We ran LDA on orthorhombic Ge2Ni3PtSi2 in Amm2, No. 38 and found that its N(E) within ~0.2 eV of E_F is 0.302 states/eV per atom.
We ran HSE03 on orthorhombic BrCl5Rb2V2 in Amm2, No. 38 (remark: not the ground state; doubtful: it relaxed to a cell whose proportions differ from the given one's by over 8%) and found that its volume per atom is 28 Å³ per atom.
When layered LiNbO2 (+0.8% isotropic strain within the (11-20) plane) is calculated with LDA, the theoretical E_g is 1.6 eV.
We ran r2SCAN+D4 on MgZnSe2 in P-4m2 and found that its theoretical E_g is 2.4 eV.
When pyrite-type As2Si is calculated with PET-OMAD-S (machine-learned potential), the G_Hill is 52.90 GPa, the polycrystalline Young's modulus (Hill) is 131.6 GPa, the single-crystal elastic constant C11 is 146.7 GPa, the single-crystal elastic constant C12 is 55.24 GPa, the single-crystal elastic constant C44 is 58.29 GPa and the Poisson's ratio (Voigt–Reuss–Hill average) is 0.244.
When PtNiCoAl3 in P4mm is calculated with MACE-MPA-0 (machine-learned potential), the lowest optical phonon frequency at Γ (imaginary shown as negative) is 78.77 cm⁻¹.
When Mg2LaHgP3 in P63/mmc is calculated with optPBE-vdW (remark: doubtful: differences from other cells or methods may come from unequal k-meshes, smearings or other settings), the lowest optical phonon frequency at Γ (imaginary shown as negative) is 19.33 cm⁻¹.
When monoclinic Ag3AlSn2Sr6 in C2, No. 5 (+1% [001] uniaxial strain) is calculated with HSE06, the volume per atom is 34 Å³ per atom.
When hexagonal GeTiZn in P-6m2, No. 187 is calculated with HSEsol, the N(E) within ~0.2 eV of E_F is 0.537 states/eV per atom, the average band velocity magnitude at E_F is 3.560 10⁵ m/s, the single-crystal elastic constant C11 is 107.2 GPa, the single-crystal elastic constant C12 is 182.5 GPa, the single-crystal elastic constant C13 is 112.1 GPa and the single-crystal elastic constant C33 is 159.5 GPa.
When MgZn2S2Se in I-4m2 is calculated with GGA-PBEsol, the static dielectric constant ε_0 is 9.
When monoclinic MoRe2S5Te in Cm, No. 8 is calculated with rev-vdW-DF2 (remark: doubtful: the cell and its end members may not have kept one structure), the formation energy referenced to the Cm phases of Mo3S5Te and Re3S5Te is 2.458 meV per atom.
We ran PET-MAD-S 1.6 (machine-learned potential) on monoclinic Br2Fr2IK in C2/m, No. 12 and found that its G_Hill is 5.08 GPa, its polycrystalline Young's modulus (Hill) is 12.93 GPa, its maximum phonon frequency at Γ (simulation cell) is 115.7 cm⁻¹, its formation energy referenced to the P-3m1 phases of Fr2KI3 and Fr2KBr3 is 6.235 meV per atom, its Poisson's ratio (Voigt–Reuss–Hill average) is 0.271 and its polycrystalline longitudinal sound velocity is 1.927 km/s.
We ran r²SCAN on monoclinic Cd2Pb2S3Te in Pm, No. 6 (remark: without LO-TO splitting) and found that its highest optical phonon frequency at Γ is 287 cm⁻¹.
When rhombohedral AgCo3NbTa in R3m, No. 160 (in the TaNbCo3Cu lattice) is calculated with HSE06, the N(E) within ~0.2 eV of E_F is 0.384 states/eV per atom.
When trigonal AgCuF6 in P312, No. 149 is calculated with HSE06, the formation energy per atom is -1.2 eV atom⁻¹.
When trigonal AlLaO6W in P312, No. 149 is calculated with GGA-PBEsol, the G_Hill is 56.67 GPa, the polycrystalline Young's modulus (Hill) is 150.9 GPa, the single-crystal elastic constant C11 is 274.8 GPa, the single-crystal elastic constant C12 is 128.3 GPa and the single-crystal elastic constant C13 is 97.53 GPa.
We ran r²SCAN on cubic FeGePdRh in F-43m, No. 216 and found that its formation energy per atom is -0.2 eV atom⁻¹.
When hexagonal CSi3 in P6_3mc, No. 186 is calculated with r²SCAN, the phonon-limited in-plane resistivity ρ_ab at 300 K is 36.21 μΩ cm, the phonon contribution to the c-axis resistivity at 300 K is 83.67 μΩ cm, the total EPC strength λ is 0.303 and the electron mean free path at 300 K is 9.772 nm.
We ran LDA on InGaB2Sb4 in Amm2 and found that its theoretical E_g is 0.0 eV.
When tetragonal AgBaGe in P4/nmm, No. 129 is calculated with HSE06, the N(E) within ~0.2 eV of E_F is 0.681 states/eV per atom.
We ran r2SCAN+D3(BJ)-ATM on Ca3CdO4 in Pmmm (-0.5% biaxial strain in the (001) plane) and found that its theoretical direct gap E_g,dir is 3.386 eV.
We ran GGA-PBEsol on Ta5ZrCN2 in P3m1 and found that its lowest optical phonon frequency at Γ (imaginary shown as negative) is 57.78 cm⁻¹, its phonon-limited in-plane resistivity ρ_ab at 300 K is 23.43 μΩ cm, its phonon contribution to the c-axis resistivity at 300 K is 15.00 μΩ cm, its total EPC strength λ is 0.388 and its electron mean free path at 300 K is 8.611 nm.
Experimentally, unstrained CuInO3SSr2 (P4/nmm) has a band gap of 2.29 eV (powder, diffuse reflectance). We ran DSH on tetragonal CuInO3SSr2 in P4/nmm, No. 129 (-0.8% isotropic strain within the (001) plane) and found that its theoretical direct gap E_g,dir is 3.049 eV.
We ran PET-OMAD-S (machine-learned potential) on tetragonal AuCuIn4 in P4/mmm, No. 123 and found that its bulk modulus K is 66 GPa.